{"formula": "NaAlW2O8", "sg": "P-3m1, no. 164", "xc": "DFT-r2SCAN", "ΔEf [eV per atom]": -2.52}
{"formula": "zeta-CoZn13", "xc": "vdW-DF-cx", "mean density of states in a window of roughly ±0.4 eV centred on EF [states/eV per atom]": 0.230}
{"formula": "C2H6Br5SeTa", "sg": "Cmc2_1, no. 36", "case": "+0.8% (100) biaxial strain", "xc": "DD-r²SCANH", "calculated minimum direct band gap [eV]": 4.062}
{"formula": "C2H6N4Se2", "sg": "P2_1/c, no. 14", "xc": "HSE06+D3(BJ)", "volume [Å^3/atom]": 11.2}
{"formula": "BeCuGaSe3", "sg": "Cc, no. 9", "case": "-0.5% (001) biaxial strain", "xc": "DFT-HSE06", "calculated band gap [eV]": 2.21}
{"formula": "Au9Li", "sg": "Pmmm", "xc": "optB88-vdW", "calculated band gap [eV]": 0.00}
{"formula": "BaPdS2", "sg": "Cmcm, no. 63", "case": "-1% (001) biaxial strain", "xc": "DFT-HSE06", "maximum distance from Ba to its first-shell neighbors [angstrom]": 3.433, "out-of-plane strain ε⊥ for the (001) orientation [%]": 0.607}
{"formula": "Mn3Co4Sn", "sg": "P4/mmm, no. 123", "xc": "DFT-PBEsol", "mean density of states in a window of roughly ±0.2 eV centred on EF [states/eV per atom]": 0.664, "spin polarization near the Fermi level [%]": 95.20, "maximum local spin moment [μ_B]": 2.965}
{"formula": "CaZrSO6", "sg": "P312", "xc": "DFT-PBEsol", "C33 [GPa]": 124.0, "C44 [GPa]": 39.58, "ν_VRH": 0.305, "isotropic aggregate VP [km/s]": 6.793, "isotropic aggregate VS [km/s]": 3.596, "Debye temperature ΘD from the average sound velocity [K]": 522.9}
{"formula": "Mo2ZnO4", "sg": "Fd-3m, no. 227", "xc": "DFT-r2SCAN", "volume [Å^3/atom]": 11.1}
{"formula": "KNaSr2Cl6", "sg": "R3, no. 146", "xc": "OFR2", "remark": "doubtful", "directional harmonic mean hole mass ⟨1/mh*⟩⁻¹ [m₀]": 2.483}
{"formula": "RbICl6", "sg": "R-3m, no. 166", "xc": "DFT (LDA)", "threshold energy for strong absorption (10 per micrometer) [eV]": 2.091, "optical reflectance for 589 nm light [%]": 33.39, "n(589 nm)": 3.659, "absorption index k at 589 nm": 0.514, "n(193 nm)": 1.427, "absorption index k at 193 nm": 0.072}
{"formula": "Co3PtCu4", "sg": "P2/m, no. 10", "xc": "OFR2", "mean density of states in a window of roughly ±0.2 eV centred on EF [states/eV per atom]": 0.841, "spin polarization near the Fermi level [%]": -59.76, "maximum local spin moment [μ_B]": 1.820}
{"formula": "Ba2BiTaO6", "sg": "C2/m, no. 12", "xc": "DFT-HSE06", "remark": "doubtful", "directional harmonic mean hole mass ⟨1/mh*⟩⁻¹ [m₀]": 0.394}
{"formula": "AgCuPS4", "sg": "I-4, no. 82", "case": "(001) in-plane biaxial strain of +1.5%, no out-of-plane cell relaxation", "xc": "DFT-PBEsol", "calculated band gap [eV]": 0.00}
{"formula": "C15 TiCo2", "sg": "Fd-3m", "experiment": "volume = 12.55 Å³/atom (diffraction)", "xc": "WC", "volume [Å^3/atom]": 11.8}
{"formula": "C3H5N3O4", "sg": "Cc, no. 9", "experiment": "highest zone-centre phonon = 3142 cm⁻¹ (infrared)", "xc": "r²SCAN+D3(BJ)", "remark": "without LO-TO splitting", "top zone-centre optical mode [cm-1]": 3332}
{"formula": "SbInF6", "sg": "R-3", "case": "-0.75% biaxial strain in the (0001) plane", "xc": "sX-LDA", "calculated band gap [eV]": 4.31}
{"formula": "NaCl", "sg": "R3m, no. 160", "case": "+3% (11-20) biaxial strain", "experiment": "unstrained NaCl (Fm-3m): volume = 22.43 Å³/atom (298 K, diffraction)", "xc": "DFT-PBEsol", "volume [Å^3/atom]": 29.8}
{"formula": "CaNiO2", "sg": "P4/mmm, no. 123", "xc": "TASK", "magnetization M [μ_B/atom]": 0.00}
{"formula": "C2H4N4", "sg": "Cc, no. 9", "xc": "HSE06+D3(BJ)", "remark": "doubtful", "directional harmonic mean hole mass ⟨1/mh*⟩⁻¹ [m₀]": 5.899}
{"formula": "SrNi2O6", "sg": "P-31m", "xc": "DFT-PBEsol", "magnetization M [μ_B/atom]": 0.22}
{"formula": "Cd2SnS3", "sg": "C2/m, no. 12", "case": "C2/m-ordered", "xc": "MACE-MPA-0 (machine-learned potential)", "ΔEf [eV per atom]": -0.47}
{"formula": "FeCoSi", "sg": "Pnma, no. 62", "case": "at 10 GPa", "xc": "DFT-PBEsol", "remark": "doubtful: the cells may be in different spin or electronic states, so their differences needn't come from the stated change", "relative volume change [%]": -4.883}